Formula, Space group, Case, Theory, Remark, Result, lab value
Tl2TiCl2Br4, C2/m, -, r²SCAN, doubtful, hole effective mass (harmonic mean over directions) 0.881 mₑ, -
ordered Hf0.25Zr0.75O2, P422, -, r²SCAN, doubtful, hole effective mass (harmonic mean over directions) 1.407 mₑ, -
As2OS2, P1, "freestanding sheet, 1 ML", r²SCAN+rVV10, -, hole effective mass (harmonic mean over directions) 1.416 mₑ, -
CoAsO4, C2/m, "freestanding sheet, 1 ML", rVV10, doubtful, hole effective mass (harmonic mean over directions) 3.825 mₑ, -
AuAlS2, R-3m, -, TASK, -, hole effective mass (harmonic mean over directions) 0.635 mₑ, -
SnPtSe4, C2/m, "freestanding sheet, 3 ML", rev-vdW-DF2, -, hole effective mass (harmonic mean over directions) 0.364 mₑ, -
Te2As2S, R-3m, -, MS-PBEl, doubtful, hole effective mass (harmonic mean over directions) 0.308 mₑ, -
InGaAl4P2Sb4, Cm, -, vdW-DF-cx, -, hole effective mass (harmonic mean over directions) 0.162 mₑ, -
CdZn2SSe2, I-4m2, -, SCAN+rVV10, -, hole effective mass (harmonic mean over directions) 0.290 mₑ, -
K2HfHF5, Amm2, -, HSE06, doubtful, hole effective mass (harmonic mean over directions) 6.956 mₑ, -
ordered Ca2NBr0.5I0.5, R-3m, -, r²SCAN, -, hole effective mass (harmonic mean over directions) 0.823 mₑ, -
Ta3TeI7, P63mc, -, r²SCAN+D3(BJ), doubtful, hole effective mass (harmonic mean over directions) 3.616 mₑ, -
SnPb2O4, P1, -, r²SCAN+rVV10, -, hole effective mass (harmonic mean over directions) 1.370 mₑ; enthalpy of mixing ΔH_mix from the P21/c end members Sn3O4 and Pb3O4 -58.35 meV/atom, -
Y2Ga3ScN6, C2, -, BEEF-vdW, -, hole effective mass (harmonic mean over directions) 0.440 mₑ, -
H6SeSBr2, R3m, -, PBEsol+D3, doubtful: it relaxed to a cell whose proportions differ from the given one's by over 8%, hole effective mass (harmonic mean over directions) 0.663 mₑ; G_Hill 10.87 GPa; E_VRH 28.52 GPa; c11 58.76 GPa; c12 20.57 GPa; c13 18.20 GPa, -
In2HfSiO7, Cm, -, vdW-DF3-opt1, -, hole effective mass (harmonic mean over directions) 2.454 mₑ, -
FrAgSnCl2F4, C2, -, HSE06, doubtful, hole effective mass (harmonic mean over directions) 5.693 mₑ, -
ordered Sn0.8Ge0.2S0.8Se1.2, Cm, -, r²SCAN+D3(BJ), -, hole effective mass (harmonic mean over directions) 0.511 mₑ, -
gamma-InSe, R3m, "sheet, 3 layers", r²SCAN+D3(BJ), -, hole effective mass (harmonic mean over directions) 3.516 mₑ, -
Rb2Na3Br5, C2/m, -, r²SCAN, -, hole effective mass (harmonic mean over directions) 1.399 mₑ, -
ordered BeSn0.5Ge0.5P2, I-4, -, HSE12s, -, hole effective mass (harmonic mean over directions) 0.256 mₑ, -
Cd2Zn3Se2Te3, Cm, -, r²SCAN+D3(BJ), -, hole effective mass (harmonic mean over directions) 0.247 mₑ, -
CaSn2S5, Pmmn, -, r²SCAN+rVV10, -, hole effective mass (harmonic mean over directions) 0.815 mₑ, -
ordered Mg0.5Cd0.25Hg0.25Se, Cm, -, N12, -, hole effective mass (harmonic mean over directions) 0.331 mₑ; G_Hill 16.23 GPa; E_VRH 43.67 GPa; ω_max(Γ) of the simulation cell 289.2 cm^-1; enthalpy of mixing ΔH_mix from the Cm end members MgCdSe2 and MgHgSe2 0.500 meV/atom; VRH Poisson's ratio 0.346, -
Hf2Zr2SnS10, C2/m, -, rVV10, -, hole effective mass (harmonic mean over directions) 0.679 mₑ; G_Hill 22.05 GPa; E_VRH 55.34 GPa; VRH Poisson's ratio 0.255, -
Sr2LaTaO6, C2/m, -, LDA, -, hole effective mass (harmonic mean over directions) 3.222 mₑ, -
YScCu2O4, P-3m1, -, r²SCAN, doubtful, hole effective mass (harmonic mean over directions) 4.672 mₑ, -
W3Mo2S10, Cm, -, r²SCAN+D3(BJ), -, hole effective mass (harmonic mean over directions) 0.675 mₑ, -
La3Au3AsP2H3, R3, -, GGA-PBEsol, doubtful: the gap is so narrow that the bands may be inverted, hole effective mass (harmonic mean over directions) 0.097 mₑ, -
Cs2CdAsH, P21/m, -, TASK, doubtful, hole effective mass (harmonic mean over directions) 2.973 mₑ, -
yttrium disilicate (Y2Si2O7), P43212, -, GGA-PBEsol, -, hole effective mass (harmonic mean over directions) 3.514 mₑ; G_Hill 68.01 GPa; E_VRH 178.0 GPa; c11 283.7 GPa; c12 100.2 GPa; c13 79.88 GPa, "Y2Si2O7 (C2/m): shear modulus 65 GPa; Y2Si2O7 (beta (type C), C2/m): Young's modulus 188 GPa (ceramic, 300 K, nanoindentation)"
CaZnAsCl, R-3m, -, optB86b-vdW, -, hole effective mass (harmonic mean over directions) 0.302 mₑ, -